Simulation summary

Ni2GeSi (Pmn21), +3% biaxial strain in the (001) plane, other dimensions held | PBEsol | density of states N(E) averaged over approximately E<sub>F</sub> ± 0.2 eV: 0.282 states/eV per atom | half-trace of the in-plane stress tensor (compression negative): 10.20 GPa
HfTaV<sub>2</sub>Si<sub>4</sub> (Pmmm) | PBE | density of states N(E) averaged over approximately E<sub>F</sub> ± 0.2 eV: 0.588 states/eV per atom
PbCdSeTe (R3m) | LDA | formation energy from the elements: -0.38 eV per atom
beta-MoSi2 (P6222), +2% biaxial strain in the (0001) plane | PBE | energy relative to the unstrained structure: 12.56 meV per atom | half-trace of the in-plane stress tensor (compression negative): 7.216 GPa
SbPt<sub>7</sub> (Fm-3m) | PBE | density of states N(E) averaged over approximately E<sub>F</sub> ± 0.2 eV: 1.074 states/eV per atom
vacancy-ordered double perovskite Cs2PdI6, +2% uniaxial strain along [110], other dimensions held | HSE06 | calculated band gap: 0.53 eV
Sr2CaZr2O7 (I4mm) | MACE-MPA-0+D3(BJ) (machine-learned potential) | average volume per atom: 14.9 Å³/atom
NbVN<sub>2</sub> (Pmm2), (001) in-plane biaxial strain of +0.75% | PET-OMat-S (machine-learned potential) | average volume per atom: 10.0 Å³/atom
TaNb3N4 (C2) | PBEsol | formation energy from the elements: -1.35 eV per atom
Sr<sub>2</sub>Mn<sub>2</sub>O<sub>5</sub> (P4/mmm), FM ordering | PBE | density of states N(E) averaged over approximately E<sub>F</sub> ± 0.2 eV: 0.149 states/eV per atom | DOS spin polarization near E<sub>F</sub>: 41.25 % | maximum atom-resolved spin moment: 3.289 μB [expt.: Sr2Mn2O5 (Pbam): ordered moment = 3.44 μB (for Mn, 20 K, neutron powder diffraction)]
β-FeB (Pnma) | PBE | first-shell Fe bond distance (max.): 2.152 Å
c-Si | revPBE | Hill shear modulus: 61.92 GPa | E<sub>Hill</sub>: 149.8 GPa | C<sub>11</sub>: 149.8 GPa | C<sub>12</sub>: 53.82 GPa | C<sub>44</sub>: 73.42 GPa [expt.: shear modulus = 67 GPa (polycrystal, 298 K), Young's modulus = 179 GPa, C11 = 165.78 GPa (single crystal, 298 K), C12 = 63.9 GPa (diamond, single crystal, pure), C44 = 79.6 GPa (cubic, single crystal, 298 K)]